When CsFeSe2 in Immm (spins alternating (001) planes) is calculated with DFT (PBE), the density is 4.341 g/cm^3 and the average nearest-neighbor distance is 2.666 Å. When Fe2OF3 in Amm2 is calculated with r2SCAN meta-GGA (remark: doubtful), the density of states N(E) averaged over approximately E_F ± 0.4 eV is 0.463 states/eV per atom and the spin polarisation near the Fermi level is -99.98 %. When HfNb2CN2 in P3m1, No. 156 is calculated with r2SCAN meta-GGA, the density of states N(E) averaged over approximately E_F ± 0.2 eV is 0.416 states/eV per atom. When SiC (silicon carbide) in P3m1, No. 156 is calculated with WC, the cell volume per atom is 10.7 A^3/atom. When SiC (24-layer polytype, R3m) is measured, the volume is 10.37 Å³/atom (diffraction). When SrAl2ZrO6 in P4/mmm, No. 123 (at 3 GPa) is calculated with DFT (PBEsol), the volumetric change is -1.391 %. We ran DFT (PBEsol) on B2 rubidium chloride (-1% biaxial strain in the (110) plane) and found that its total (electronic + ionic) dielectric constant is 7.4. Experiment gives unstrained RbCl (NaCl structure, Fm-3m) a static permittivity of 4.9 (300 K). When CdCo2O3 in P21/m is calculated with PBE+U, the calculated lowest unoccupied minus highest occupied band energy on the Brillouin-zone sampling grid (can exceed the band gap, 0 if smaller than 0.1 eV) is 0.52 eV. We ran AM05 on NbTi3Si2Ge2 in Pmmm, No. 47 (+2.25% uniaxial strain along [010]) and found that its calculated band gap is 0.00 eV. We ran MACE-MPA-0 (machine-learned potential) on MnFeCo6 in P4/mmm (-2.4% uniaxial strain along [110]) and found that its cell volume per atom is 11.2 A^3/atom. When ordered Cs0.5Rb0.5Au in P4/mmm, No. 123 is calculated with r2SCAN meta-GGA, the hole eff. mass (directional harmonic avg.) is 0.230 m0. When Pt6PbSb in P4/mmm (-0.75% uniaxial strain along [110]) is calculated with RPBE, the strain energy E_s is 0.271 meV/atom and the uniaxial stress (+ tensile, − compressive) is -0.611 GPa. We ran MACE-MPA-0 (machine-learned potential) on PtTe2 in P-3m1 (-1.5% biaxial strain in the (10-10) plane) and found that its cell volume per atom is 25.6 A^3/atom. Measurements on unstrained PtTe2 (P-3m1) find a volume of 24.43 Å³/atom (diffraction). When NiAg2Cu4 in I4mm, No. 107 (at 4 GPa) is calculated with DFT (PBEsol), the cell volume per atom is 12.4 A^3/atom. When PbTiO3 (lead titanate) in Amm2, No. 38 (+1.5% biaxial strain in the (001) plane) is calculated with DFT (PBE), the calculated band gap is 2.24 eV. When Ni4AgCuIn2 in Pm is calculated with AM05, the density of states N(E) averaged over approximately E_F ± 0.2 eV is 0.521 states/eV per atom. When Pb3S2Se in Immm, No. 71 (-0.75% uniaxial strain along [100]) is calculated with DFT (PBEsol) (remark: without LO-TO splitting), the highest phonon wavenumber at q = 0 (without LO–TO splitting) is 205 cm^-1. When Ti2TaN3 in Immm, No. 71 is calculated with AM05, the calculated band gap is 0.00 eV. When VNbC2 in Fd-3m is calculated with WC (remark: doubtful: it includes the strain energy of another functional's geometry), the formation energy from the elements is -0.55 eV per atom. We ran DFT-LDA on CoAg2Cu5 in P3m1 and found that its density of states N(E) averaged over approximately E_F ± 0.2 eV is 0.541 states/eV per atom, its spin polarisation near the Fermi level is -42.51 % and its largest single-site spin moment (m_max) is 1.762 Bohr magnetons. We ran DFT (PBE) on SnSi2 in P3m1, No. 156 (-2.4% biaxial strain in the (0001) plane) and found that its density of states N(E) averaged over approximately E_F ± 0.4 eV is 0.204 states/eV per atom and its average in-plane stress (tensile positive) is -3.498 GPa. We ran r2SCAN meta-GGA on TiSi2 (titanium disilicide) in Fm-3m, No. 225 and found that its magnetization M is 0.24 μ_B/atom. We ran r2SCAN+rVV10 on Sr2MnFeO6 in P4/mmm, No. 123 (+1.5% biaxial strain in the (001) plane) and found that its magnetization M is 0.70 μ_B/atom. When HfZrO4 in P21/c is calculated with DFT-LDA, the calculated lowest direct bandgap is 3.634 eV. We ran MACE-MPA-0 (machine-learned potential) on ordered HgS0.5Te0.5 in P-4m2, No. 115 and found that its cell volume per atom is 32.0 A^3/atom.